First-principles data

We ran v2-sregTM on a (110) film of MgY2Au (about 8 Å thick) and found that its vacuum work function is 3.72 eV.

When orthorhombic scandium zirconium phosphide (ScZr2P) [#63] is calculated with DFT (LDA) (remark: doubtful: it includes the strain energy of another functional's geometry), the ΔEf is -0.86 eV/atom.

When a neutral V-on-Ti antisite in VTiTaO6 [P42nm] (36-atom cell) is calculated with DFT-HSE06 (remark: doubtful: the result may owe much to the strain of another method's geometry), the calculated largest gap near EF is 1.364 eV and the calculated gap between the highest occupied and lowest unoccupied levels is 1.364 eV.

When the (0001) surface plane of rhombohedral palladium gold antimonide (Pd3AuSb8) [#148] (3.8 Å film) is calculated with DFT-HSE06 (remark: doubtful), the vacuum work function is 4.25 eV.

When the (100) surface plane of tetragonal Cs2RhF4Cl2 [#139] (13.8 Å film) is calculated with DFT-PBEsol, the surface energy γ is 0.13 J/m2.

When hexagonal intermetallic TiPdIn [#194] is calculated with DFT-PBEsol, the electronic DOS in a window of about ±0.4 eV centered on the Fermi energy is 0.740 states/eV per atom.

When the (100) surface plane of orthorhombic intermetallic Co2Al [#65] (8.0 Å film) is calculated with DFT-PBEsol, the average nearest-neighbor distance is 2.382 Å, the film thickness measured between the outermost atomic centers is 6.160 Å and the minimum atomic pair distance r_min is 2.326 Å.

We ran PBEsol+D3 on Mg3Zn2CdSe3Te3 [Cm] and found that its ΔEf is -0.71 eV/atom.

When a neutral Ga monovacancy (V_Ga) in trigonal GaAl3PAs3 [#156] (32-atom cell, from the pure elements) is calculated with MACE-MPA-0 (machine-learned potential), the defect formation enthalpy ΔHf is 3.29 eV.

We ran r2SCAN+D3(BJ) on tetragonal Sr2TiO3F2 [#129] and found that its volume per atom is 13.8 Å³/atom.

When monoclinic Mg2Cd2Zn4Te5Se3 [#6] is calculated with SOGGA (remark: doubtful: it includes the strain energy of another functional's geometry), the ΔEf is -0.51 eV/atom.

We ran DFT-r2SCAN on monoclinic dibarium silicate (Ba2SiO4) [#11] and found that its volume per atom is 17.8 Å³/atom. Experimentally, Ba2SiO4 (Pnma) has a volume of 15.84 Å³/atom (diffraction).

When Sb substituting for Te (site 4 of 4) in MgCd2SeTe2 [P3m1] (1 in 12) is calculated with r2SCAN+D3(BJ) (remark: doubtful: the moment doesn't fit the electron count, so bands are partly filled on this k-mesh), the cell spin magnetic moment is 0.556 μ_B and the largest atomic spin magnetic moment is 0.136 μ_B.

We ran vdW-DF-cx on Bi substituting for Mo (next to 6 S) in NbMo3S7Se [Pm] (1 in 6) (remark: doubtful: it includes the strain energy of another functional's geometry) and found that its substitutional energy is 5.31 eV.

We ran r2SCAN+rVV10 on rhombohedral magnesium iron tin oxide (MgFeSn2O6) [#146] (remark: doubtful: the run may have ended in a false, metastable or unconverged electronic or spin state) and found that its electronic DOS in a window of about ±0.4 eV centered on the Fermi energy is 0.286 states/eV per atom, its spin polarization ratio near the Fermi energy is -94.77 % and its largest atomic spin magnetic moment is 3.591 μ_B.

We ran PET-MAD-S 1.6 (machine-learned potential) on monoclinic hafnium tantalum carbide (Hf4Ta3C7) [#12] and found that its ΔEf is -0.98 eV/atom.

When a neutral Ge monovacancy (V_Ge) (site 3 of 3) in monoclinic tin germanide (Sn2Ge3) [#12] (30-atom cell, Ge-rich) is calculated with DFT-r2SCAN, the defect formation enthalpy ΔHf is 1.72 eV.

We ran DFT-PBEsol on Sn substituting for Ga (10-fold site) in Sr2Ga3 [Fdd2] (1 in 18) and found that its electronic DOS in a window of about ±0.4 eV centered on the Fermi energy is 0.514 states/eV per atom.

We ran DFT-r2SCAN on a (110) film of Zr4N (about 11 Å thick, with Hf for the outermost Zr) and found that its electronic DOS in a window of about ±0.2 eV centered on the Fermi energy is 0.894 states/eV per atom.

When an O substitutional on S (O_S) (site 1 of 2) in orthorhombic barium strontium sulfide (BaSr2S3) [#71] (1 in 15) is calculated with DD-PBE0+SOC, the calculated largest gap near EF is 3.812 eV and the calculated gap between the highest occupied and lowest unoccupied levels is 3.812 eV.

We ran DFT-PBEsol on an Ag substitutional on Lu (Ag_Lu) in scheelite-type lutetium vanadate (1 in 8) and found that its calculated largest gap near EF is 1.939 eV and its calculated gap between the highest occupied and lowest unoccupied levels is 0.389 eV. When undoped LuVO4 (I41/amd) is measured, the band gap is 3.87 eV (luminescence excitation spectra).

When the (100) surface plane of tetragonal Al5P4Sb [#82] (17.7 Å film) is calculated with DFT-HSE06, the EA is 4.17 eV.

We ran vdW-DF2 on orthorhombic intermetallic NbPtPd4 [#65] and found that its electronic DOS in a window of about ±0.4 eV centered on the Fermi energy is 0.784 states/eV per atom.

We ran DFT-PBEsol on trigonal Pb6Se5Te [#164] and found that its ΔEf is -0.51 eV/atom.